DFT results

LiNdTi2O6 [No. 146] by DFT-r2SCAN → static dielectric constant 60.9; vs experiment: Li0.5Nd0.5TiO3 (alloy, perovskite): static permittivity 75.4 (ceramic, microwave frequency (GHz), over 98% dense, network analyser)
CuAuS [No. 63] by DFT-HSE06 → static dielectric constant 8.9
LaZnGeI [No. 164] by r2SCAN+D4 → static dielectric constant 15.0
Cu2ZnBr4 [P-42m] by DFT-r2SCAN → static dielectric constant 6.5
CsLiHfTe3 [Cmcm] by DFT-r2SCAN → static dielectric constant 49.4
ScSbO4 [P2/c] by DFT-r2SCAN → static dielectric constant 14.3
CaCuP [No. 194] by DFT-HSE06 → static dielectric constant 18.1
LiSbP2Se6 [No. 148] by DFT-r2SCAN → static dielectric constant 20.0
K2ZnSnSe4 [No. 121] by DFT-r2SCAN → static dielectric constant 9.0
Na11Te4F3 [No. 119] by DFT-r2SCAN → static dielectric constant 9.4
Li2TlSb [No. 225] by DFT-r2SCAN → static dielectric constant 146.8
CaCd(SeCN)4 [No. 2] by DFT-r2SCAN → static dielectric constant 8.4
Cs2NaAl3F12 [No. 166] by r2SCAN+rVV10 → static dielectric constant 6.6
CaMg2SbN [No. 123] by DFT-r2SCAN → static dielectric constant 46.6
Ra2PdZrO6 [No. 166] by DFT-r2SCAN → static dielectric constant 21.1
thallium aluminum molybdate [No. 164] by DFT-r2SCAN → static dielectric constant 9.3
K2NbO3(OH) [No. 8] by DFT-r2SCAN → static dielectric constant 42.1
KGe7As8P3 [No. 26] by r2SCAN+rVV10 → static dielectric constant 8.9
zirconyl sulphate [No. 119] by DFT-r2SCAN → static dielectric constant 30.1
Cs2Te3 [No. 36] by r2SCAN+rVV10 → static dielectric constant 10.4
LiY3SiSe6S [No. 4] by r2SCAN+rVV10 → static dielectric constant 15.6
Mg2ZnAsP [No. 10] by DFT-r2SCAN → static dielectric constant 27.9
Sc2ZrO5 [P-1] by DFT-r2SCAN → static dielectric constant 21.5
CaTaO3(OH) [No. 7] by DFT-r2SCAN → static dielectric constant 28.5
Cs3Nb(O2)4 [No. 121] by DFT-r2SCAN → static dielectric constant 8.2
orthorhombic lanthanum orthotantalate by r2SCAN+rVV10 → static dielectric constant 44.2; vs experiment: LaTaO4 (monoclinic P21/c): static permittivity 21.2 (ceramic, 300 K, infrared reflectivity fit)
lithium scandium bromide [No. 12] by DFT-r2SCAN → static dielectric constant 11.6
Li3Ba2F7 [No. 113] by DFT-r2SCAN → static dielectric constant 6.7
PO2 [No. 43] by DFT-HSE06 → static dielectric constant 6.6
lithium zinc vanadate [No. 63] by DFT-r2SCAN → static dielectric constant 11.8; vs experiment: LiZnVO4 (R-3): static permittivity 7.6 (microwave dielectric measurement)
AlNb2O2(PO4)3 [No. 1] by DFT-r2SCAN → static dielectric constant 5.6
Ba(N3)Cl [P21/m] by DFT-r2SCAN → static dielectric constant 7.7